DFT results

With BLYP, we obtain for h-BN [P63/mmc] a me* of 0.53 m0.
With LDA, we obtain for intermetallic TiIr2Al [#123] a lowest zone-center optical phonon frequency (negative if imaginary) of 96.76 cm^-1.
Calculations on titanium niobium oxide (TiNbO4) [#115] with PBE yield an E_form of -2.67 eV per atom.
Calculations on TaNb4N5 [P-6m2] (+1.2% biaxial strain in the (11-20) plane) with r²SCAN yield a mean density of states in a window of roughly ±0.2 eV centred on EF of 0.058 states/eV per atom, an elastic strain energy of 7.330 meV atom⁻¹ and an average in-plane stress (tensile positive) of 8.840 GPa.
With LDA, we obtain for tungsten molybdenum nitride (WMoN2) [#156] ((10-10)-plane biaxial strain: -0.5%) a mean density of states in a window of roughly ±0.2 eV centred on EF of 0.339 states/eV per atom.
With PET-OMat-S (machine-learned potential), we obtain for ScInN2 [R-3m] an elastic constant C44 of 74.46 GPa.
With revPBE, we obtain for cubic antiperovskite Ca3SbN (+2% strain along [110], no Poisson relaxation) a calculated energy gap of 0.40 eV.
Calculations on manganese chloride [#164] with r²SCAN+rVV10 (remark: not the ground state) yield a maximum spin magnetic moment on a single atom of 4.475 μB.
With r²SCAN+rVV10, we obtain for intermetallic ZrTaMn [#74] (remark: doubtful: it includes the strain energy of another functional's geometry) an E_form of 0.01 eV per atom.
Calculations on hafnium titanium sulfide (HfTiS4) [#7] with PBE yield a unit-cell parameter a of 6.033 Å, a unit-cell edge length b of 6.188 Å, a c of 6.290 Å, a crystal density of 5.087 g/cm^3, a mean nearest-neighbor separation of 2.457 Å and an angle between the a and c axes of the conventional cell of 99.68 °.
Calculations on intermetallic TaCo2Al [#123] with PBEsol yield an elastic constant C13 of 163.4 GPa, an elastic constant C33 of 325.6 GPa, an elastic constant C44 of 125.2 GPa, a Poisson's ratio (Hill) of 0.303, a polycrystalline longitudinal elastic wave velocity vl of 5.667 km/s and a polycrystalline transverse sound velocity of 3.010 km/s.
Calculations on intermetallic Ni3Cu3Sn2 [#166] with MACE-MPA-0 (machine-learned potential) yield an elastic constant C11 of 221.1 GPa, an elastic constant C12 of 109.2 GPa, an elastic constant C13 of 80.34 GPa, an elastic constant C33 of 230.4 GPa and an elastic constant C44 of 23.46 GPa.
With LDA, we obtain for Ge2SeS [Pmc21] (+1.2% biaxial strain in the (001) plane) a calculated smallest direct gap of 1.165 eV. Experimentally, unstrained Ge2SeS (alloy, Pnma) has a smallest direct gap of 1.38 eV (polarised absorption and photoreflectance).
Calculations on Ga2NP [R3m] with PBE+D3(BJ) yield a volume per atom of 15.8 Å3/atom.
Calculations on TaNbCo6 [P-6m2] with r²SCAN yield a volume per atom of 11.7 Å3/atom.
Calculations on ruthenium nickel silicide (RuNiSi2) [#123] (at 6 gigapascals) with PBEsol yield a lowest zone-center optical phonon frequency (negative if imaginary) of 137.4 cm^-1.